Computed values

TiSSe (I2_12_12_1, #24), under uniaxial strain of +1% in the [010] direction by PBEsol (remark: without LO-TO splitting) => maximum zone-center phonon frequency (no LO-TO splitting) 420 cm-1
NbMo8 (I4/mmm) by MACE-MPA-0 (machine-learned potential) (remark: without LO-TO splitting) => maximum zone-center phonon frequency (no LO-TO splitting) 253 cm-1
Cr2Fe3Co2 (Cm, #8) by MACE-MPA-0 (machine-learned potential) (remark: doubtful: it relaxed to a cell whose proportions differ from the given one's by over 8%; without LO-TO splitting) => maximum zone-center phonon frequency (no LO-TO splitting) 284 cm-1
Ti8Fe6IrPt (I4/mmm, #139) by PET-OMat-S (machine-learned potential) (remark: without LO-TO splitting) => maximum zone-center phonon frequency (no LO-TO splitting) 347 cm-1
PbGa2 (I4/mmm) by PBEsol (remark: without LO-TO splitting) => maximum zone-center phonon frequency (no LO-TO splitting) 117 cm-1
Nb2Pd3Ag (P4mm) by PBEsol (remark: without LO-TO splitting) => maximum zone-center phonon frequency (no LO-TO splitting) 226 cm-1
V2Ti4C3N3 (P3m1, #156) by PBEsol (remark: without LO-TO splitting) => maximum zone-center phonon frequency (no LO-TO splitting) 687 cm-1
C26H8Cl2F14N2O4 (P-1, #2) by rVV10 (remark: without LO-TO splitting) => maximum zone-center phonon frequency (no LO-TO splitting) 3133 cm-1
Ag2SnS2Te (Imm2) by PET-OMat-S (machine-learned potential) (remark: without LO-TO splitting) => maximum zone-center phonon frequency (no LO-TO splitting) 321 cm-1
C28H22O2S4 (P2_1/c, #14), under an applied pressure of 1.5 GPa by HSE06+D3(BJ) (remark: doubtful: the cell isn't fully relaxed; without LO-TO splitting) => maximum zone-center phonon frequency (no LO-TO splitting) 3280 cm-1
Sc2TaC2 (C2/c, #15) by PBEsol (remark: without LO-TO splitting) => maximum zone-center phonon frequency (no LO-TO splitting) 698 cm-1
Li3AgI4 (Amm2) by PET-OMat-S (machine-learned potential) (remark: without LO-TO splitting) => maximum zone-center phonon frequency (no LO-TO splitting) 304 cm-1
LaLi3Al2 (P6/mmm, #191) by PBEsol (remark: without LO-TO splitting) => maximum zone-center phonon frequency (no LO-TO splitting) 459 cm-1
VRu5 (Cmmm) by MACE-MPA-0 (machine-learned potential) (remark: without LO-TO splitting) => maximum zone-center phonon frequency (no LO-TO splitting) 210 cm-1
EuPd2Si2 (P4/nmm, #129) by MACE-MPA-0 (machine-learned potential) (remark: without LO-TO splitting) => maximum zone-center phonon frequency (no LO-TO splitting) 293 cm-1; vs expt.: EuPd2Si2 (tetragonal ThCr2Si2-type, I4/mmm): highest zone-centre phonon 339 cm⁻¹ (single crystal, 300 K, Raman scattering)
InTlH6 (Fm-3m, #225) by SevenNet-0 (machine-learned potential) (remark: without LO-TO splitting) => maximum zone-center phonon frequency (no LO-TO splitting) 1964 cm-1
V3PdN (Pm-3m, #221) by PBEsol (remark: without LO-TO splitting) => maximum zone-center phonon frequency (no LO-TO splitting) 733 cm-1
C18H10Cl2Sb2O4 (P21/c) by r2SCAN+D3(BJ) (remark: without LO-TO splitting) => maximum zone-center phonon frequency (no LO-TO splitting) 3405 cm-1
Cu4Ca2SiGeS8 (Amm2, #38) by SevenNet-l3i5 (machine-learned potential) (remark: without LO-TO splitting) => maximum zone-center phonon frequency (no LO-TO splitting) 515 cm-1
MgCdSeTe (R3m, #160), biaxially strained by +1% in the (10-10) plane by PBEsol (remark: without LO-TO splitting) => maximum zone-center phonon frequency (no LO-TO splitting) 242 cm-1
K2CaZrSe4 (P2/m, #10) by PET-MAD-S 1.6 (machine-learned potential) (remark: without LO-TO splitting) => maximum zone-center phonon frequency (no LO-TO splitting) 239 cm-1
Ta3MnIr4 (Cmmm) by PET-OMat-S (machine-learned potential) (remark: without LO-TO splitting) => maximum zone-center phonon frequency (no LO-TO splitting) 216 cm-1
Au2InSn (Pmmn, #59), geometry optimized from Pmmn by MACE-MPA-0 (machine-learned potential) (remark: without LO-TO splitting) => maximum zone-center phonon frequency (no LO-TO splitting) 160 cm-1
MnIr2Al4 (R-3m) by HSE06 (remark: without LO-TO splitting) => maximum zone-center phonon frequency (no LO-TO splitting) 378 cm-1
NbW8 (I4/mmm, #139) by MACE-MPA-0 (machine-learned potential) (remark: without LO-TO splitting) => maximum zone-center phonon frequency (no LO-TO splitting) 244 cm-1
ZrPd2PtSi4 (Pm) by MACE-MPA-0 (machine-learned potential) (remark: without LO-TO splitting) => maximum zone-center phonon frequency (no LO-TO splitting) 356 cm-1
LaMnTiGe2 (I-4m2, #119) by LDA (remark: without LO-TO splitting) => maximum zone-center phonon frequency (no LO-TO splitting) 307 cm-1
WZnGa2 (I-4m2, #119) by r2SCAN (remark: without LO-TO splitting) => maximum zone-center phonon frequency (no LO-TO splitting) 239 cm-1
ZnSiO3 (R3c, #161) by SevenNet-0 (machine-learned potential) (remark: without LO-TO splitting) => maximum zone-center phonon frequency (no LO-TO splitting) 827 cm-1
alpha-NbO2, under an applied pressure of 3 GPa by HSE06 (remark: without LO-TO splitting) => maximum zone-center phonon frequency (no LO-TO splitting) 847 cm-1
Au5Cu3 (I4mm, #107) by EAM (force field) (remark: without LO-TO splitting) => maximum zone-center phonon frequency (no LO-TO splitting) 189 cm-1
MnNi2Al5 (I4/mmm, #139) by MACE-MPA-0 (machine-learned potential) (remark: without LO-TO splitting) => maximum zone-center phonon frequency (no LO-TO splitting) 348 cm-1